Computed values

1. PbVO3 (P21/m), alternating spin-up and spin-down (010) planes: ωB97X net magnetization 0.00 μ_B/atom
2. C10H14FeN4O12 (P-1), under 4 GPa: r2SCAN+rVV10 net magnetization 0.10 μ_B/atom
3. CrVF6 (R-3): DFT (LDA) net magnetization 0.62 μ_B/atom
4. Ti3MoRu3Co (P4mm), ε_biax = +3% in the (100) plane: PBEsol+SOC net magnetization 0.17 μ_B/atom
5. Ti2Co3Cu (R-3m): r2SCAN+SOC (remark: doubtful) net magnetization 0.38 μ_B/atom
6. triple perovskite Ba3CoNb2O9: GAM net magnetization 0.20 μ_B/atom; vs experiment: saturation moment per atom 0.14 μB (powder, in a saturating field, 0.64 K, high-field VSM)
7. CuPbF6 (P-3): v2-sregTM net magnetization 0.16 μ_B/atom
8. VSe (P63/mmc), +2.4% uniaxial strain along [1-100], other dimensions held: DFT-PBEsol (remark: not the ground state) net magnetization 1.07 μ_B/atom
9. CrGa (Pm-3m): AM05 net magnetization 0.00 μ_B/atom
10. Sr2Co2As3 (C2/m): DFT-PBE net magnetization 0.01 μ_B/atom
11. Fe3Co4Pt3 (P3m1): optB86b-vdW net magnetization 1.59 μ_B/atom
12. Rh5Fe (P4/mmm): WC net magnetization 0.00 μ_B/atom